First-principles data

- Ge₅SiN₈ (#6), In_Ge defect (site 1 of 5), 1 in 10: GGA-PBEsol computed maximum gap around the Fermi energy 2.187 eV, computed E_LUMO − E_HOMO 0.000 eV
- WMoO₄ (#187): PBE+D3(BJ) computed maximum gap around the Fermi energy 0.429 eV, computed E_LUMO − E_HOMO 0.429 eV
- MoO3-II (P21/m): DFT-LDA computed maximum gap around the Fermi energy 1.920 eV, computed E_LUMO − E_HOMO 1.920 eV [experiment: MoO3 (orthorhombic alpha-MoO3, Pnma): band gap 3.2 eV]
- 2H-WSe₂ (#194), Bi_Se defect, 1 in 16: DFT-LDA computed maximum gap around the Fermi energy 0.752 eV, computed E_LUMO − E_HOMO 0.000 eV [experiment: undoped WSe2 (2H, P63/mmc): band gap 1.2 eV]
- In₅GaP₆ (#115), neutral V_In defect (site 3 of 3), 24-atom cell: DFT-LDA (remark: doubtful: the moment doesn't fit the electron count, so bands are partly filled on this k-mesh) computed maximum gap around the Fermi energy 0.418 eV, computed E_LUMO − E_HOMO 0.000 eV
- ZrTiO₄ (#119): B3LYP computed maximum gap around the Fermi energy 3.917 eV, computed E_LUMO − E_HOMO 3.917 eV [experiment: ZrTiO4 (alloy, Pbcn): band gap 3.65 eV (diffuse reflectance at room temperature)]
- calcite-type FeBO₃, neutral B_Fe defect, 40-atom cell: HSE06 hybrid DFT computed maximum gap around the Fermi energy 3.611 eV, computed E_LUMO − E_HOMO 3.611 eV, net magnetic moment of the simulation cell (spin only) 5 μB, maximum spin magnetic moment on a single atom 4.076 μB
- BiYO₂Te (#107), neutral V_Y defect, 25-atom cell: HSE03 (remark: doubtful: the moment doesn't fit the electron count, so bands are partly filled on this k-mesh) computed maximum gap around the Fermi energy 1.412 eV, computed E_LUMO − E_HOMO 0.000 eV, net magnetic moment of the simulation cell (spin only) 1.5 μB, maximum spin magnetic moment on a single atom 0.231 μB
- GeSiO₄ (#20): HSE06 hybrid DFT computed maximum gap around the Fermi energy 6.336 eV, computed E_LUMO − E_HOMO 6.336 eV
- Al₃P₂As (#44), neutral Pᵢ defect, 30-atom cell: MS2 computed maximum gap around the Fermi energy 1.018 eV, computed E_LUMO − E_HOMO 0.000 eV
- ScInAlN₃ (#156), neutral V_N defect (next to 3 In and 3 Sc), 24-atom cell: GGA-PBE computed maximum gap around the Fermi energy 1.187 eV, computed E_LUMO − E_HOMO 0.000 eV
- CsCaH3 (R-3m), Lu substituting for Ca, under -1% of biaxial strain in the (111) plane (on the ordered crystal's own axes), 1 in 7: GGA-PBEsol computed maximum gap around the Fermi energy 2.429 eV, computed E_LUMO − E_HOMO 0.000 eV
- B₆P₅As (#8), Si_P defect (site 4 of 5), 1 in 15: GGA-PBEsol computed maximum gap around the Fermi energy 0.965 eV, computed E_LUMO − E_HOMO 0.000 eV
- LaYO₃ (#156), neutral V_O defect (4-fold site), 30-atom cell: GGA-PBEsol computed maximum gap around the Fermi energy 3.094 eV, computed E_LUMO − E_HOMO 0.516 eV
- Mg₂SSe (#115): B3LYP computed maximum gap around the Fermi energy 4.328 eV, computed E_LUMO − E_HOMO 4.328 eV
- Ge₂SiN₄ (#6): HSE06@PBE computed maximum gap around the Fermi energy 4.391 eV, computed E_LUMO − E_HOMO 4.391 eV